Within r²SCAN, Ge<sub>3</sub>Sb<sub>2</sub>S<sub>3</sub>Te<sub>3</sub> in Cm (biaxially strained by +1.5% in the (100) plane, cell otherwise fixed) is found to have a strain energy E<sub>s</sub> of 2.427 meV/atom and an average of the two in-plane principal stresses (tension taken as positive) of 0.971 GPa.
Within GGA-PBEsol, copper indium sulfide in P6<sub>3</sub>/mmc (remark: doubtful) is found to have an average high-frequency dielectric constant of 7.255 and a polarization-averaged long-wavelength refractive index of 2.693. As measured, CuInS2 (I-42d) has an electronic permittivity of 6.3 (298 K, from refractive index squared). As measured, CuInS2 (chalcopyrite, I-42d) has a refractive index of 2.6.
RbLiTaNbO<sub>6</sub> in R3m was studied in SevenNet-l3i5+D3(BJ) (machine-learned potential) (remark: without LO-TO splitting), where its top zone-centre optical mode equals 903 1/cm.
CoNiSi<sub>2</sub> in Pmm2 was studied in WC, where its net spin moment equals 0.07 Bohr magnetons per atom.
YNi2B2C in I4/mmm was studied in WC (remark: doubtful: it includes the strain energy of another functional's geometry), where its heat of formation equals -0.57 eV/atom.
lithium tetrabromoaluminate in Cmmm was studied in PBE+D3(BJ), where its lowest optical phonon frequency at Γ (imaginary shown as negative) equals -56.28 1/cm, its average high-frequency dielectric constant equals 3.891 and its polarization-averaged long-wavelength refractive index equals 1.973.
HfSnO<sub>4</sub> in Pmn2<sub>1</sub> (pressurized to 20 GPa) was studied in r²SCAN, where its lattice parameter a equals 3.148 angstrom, its lattice parameter b equals 9.402 angstrom, its c equals 4.574 angstrom, its crystallographic density D<sub>x</sub> equals 8.863 g/cm3, its average nearest-neighbor distance equals 2.008 angstrom and its ⟨d<sub>NN</sub>⟩ (Sn site, 6-fold coordination) equals 2.021 angstrom.
Within GGA-PBE, Zr4Co7Ge6 in Im-3m (+0.5% uniaxial strain along [110]) is found to have a volume of 14.4 Å³ per atom.
B2 NbRu was studied in PW91, where its electronic DOS in a window of about ±0.2 eV centered on the Fermi energy equals 1.458 states/eV per atom and its mean Fermi velocity ⟨v<sub>F</sub>⟩ equals 3.428 10⁵ m/s.
C-type yttrium oxide (-0.5% (001) biaxial strain) was studied in GGA-PBE, where its crystallographic density D<sub>x</sub> equals 4.980 g/cm3, its average nearest-neighbor distance equals 2.258 angstrom, its smallest first-neighbour distance of oxygen equals 2.254 angstrom, its maximum first-shell O–neighbour separation r<sub>max</sub> equals 2.345 angstrom and its lattice strain perpendicular to the (001) planes equals 0.486 %. In the lab, unstrained Y2O3 (Ia-3) shows a density of 5.01 g/cm³ (theoretical density).
Within AM05, HfZrTi<sub>2</sub>O<sub>8</sub> in I-4m2 (remark: doubtful: it includes the strain energy of another functional's geometry) is found to have a heat of formation of -3.16 eV/atom.
Within SCAN, TbAg2Ga in #225 (-2.4% [001] uniaxial strain) is found to have a net spin moment of 1.51 Bohr magnetons per atom.
Within revPBE, W<sub>4</sub>MoN<sub>5</sub> in Cm (pressurized to 4 GPa) is found to have a volume of 10.3 Å³ per atom.
Within r²SCAN, Sr<sub>2</sub>Pd<sub>2</sub>Zn in C2/c is found to have a crystallographic density D<sub>x</sub> of 6.274 g/cm3, an average nearest-neighbor distance of 2.828 angstrom, a lattice parameter a of 10.16 angstrom, a lattice parameter b of 5.935 angstrom, a c of 8.162 angstrom and a β (conventional cell) of 102.8 degrees.
Within r²SCAN, β-titanium is found to have a θ<sub>D</sub>^el of 215.1 K. In experiments on Ti (P63/mmc), the Debye temperature is 420 K (low-temperature value).
AuAgCu<sub>2</sub> in P4/mmm was studied in PET-OMAD-S (machine-learned potential), where its volume equals 14.1 Å³ per atom.
Within r²SCAN, CdHgCa<sub>2</sub>S<sub>4</sub> in P3m1 (remark: without LO-TO splitting) is found to have a top zone-centre optical mode of 329 1/cm.
Within GGA-PBEsol, SnSi3 in P-3m1 (-1% biaxial strain in the (10-10) plane) is found to have a c of 13.20 angstrom, a crystallographic density D<sub>x</sub> of 3.671 g/cm3, an average nearest-neighbor distance of 2.402 angstrom, a smallest first-neighbour distance of silicon of 2.342 angstrom, a maximum first-shell Si–neighbour separation r<sub>max</sub> of 2.579 angstrom and a lattice strain perpendicular to the (10-10) planes of 0.648 %.
Within GGA-PBE, C54 titanium disilicide in Fddd (+1% (001) biaxial strain) is found to have a volume of 14.5 Å³ per atom. In the lab, unstrained TiSi2 (Fddd) shows a volume of 14.14 Å³/atom (diffraction).
LaSb5O12 in R-3m (+1.2% biaxial strain in the (0001) plane) was studied in GGA-PBEsol, where its strain energy E<sub>s</sub> equals 2.864 meV/atom and its average of the two in-plane principal stresses (tension taken as positive) equals 2.743 GPa.
Within GGA-PBE, Rb<sub>5</sub>Sr<sub>2</sub>As<sub>3</sub> in I4/mmm is found to have a crystallographic density D<sub>x</sub> of 3.409 g/cm3, an average nearest-neighbor distance of 3.498 angstrom, a lattice parameter a of 5.591 angstrom, a c of 25.79 angstrom and an average Rb-site bond length (first coordination sphere) of 3.828 angstrom.
Hf<sub>3</sub>Zr<sub>3</sub>Ti<sub>2</sub>O<sub>16</sub> in C2 was studied in SevenNet-l3i5 (machine-learned potential), where its volume equals 11.3 Å³ per atom.
ScGe<sub>2</sub>SbTe<sub>5</sub> in P3m1 was studied in rev-vdW-DF2, where its effective mass of electrons equals 0.26 m_0.
Within r²SCAN, ThAu in Cmcm (+1.5% (001) biaxial strain) is found to have a volume of 26.4 Å³ per atom.
Cd<sub>2</sub>SeTe in R3m was studied in HSE06@PBE, where its theoretical lowest direct bandgap equals 0.799 eV.
ZrTiN<sub>2</sub>Br<sub>2</sub> in Pmm2 (fixed ZrTiN<sub>2</sub>Cl<sub>2</sub> cell) was studied in PBE+D3(BJ), where its average nearest-neighbor distance equals 2.236 angstrom and its ⟨d<sub>NN</sub>⟩ (Br site, 2-fold coordination) equals 2.635 angstrom.
Within vdW-DF-C09, iron(III) niobate in I-4m2 (remark: not the ground state) is found to have a net spin moment of 0.77 Bohr magnetons per atom.
Within PW91, Mo6C5 in C2/m (+1.6% biaxial strain in the (001) plane) is found to have an electronic DOS in a window of about ±0.4 eV centered on the Fermi energy of 0.609 states/eV per atom.
Within GGA-PBE, δ′-NbN in P63/mmc is found to have a crystallographic density D<sub>x</sub> of 8.272 g/cm3, an average nearest-neighbor distance of 2.215 angstrom, a lattice parameter a of 2.983 angstrom, a c of 5.569 angstrom and a ⟨d<sub>NN</sub>⟩ (Nb site, 6-fold coordination) of 2.215 angstrom. Experiment gives NbN (P63/mmc) a = 2.97, c = 5.55 Å (δ'). Experiment gives NbN (cubic, Fm-3m) a density of 8.36 g/cm³ (theoretical density).
GeSi<sub>5</sub> in C2/m (+2% uniaxial deformation along [010]) was studied in PET-OMAD-S (machine-learned potential), where its volume equals 20.6 Å³ per atom.
Within GGA-PBE, VMo4 in Fmmm is found to have a volume of 15.3 Å³ per atom.
BaTaO<sub>3</sub> in Pm-3m (+2% (111) biaxial strain) was studied in GGA-PBEsol, where its volume equals 13.8 Å³ per atom.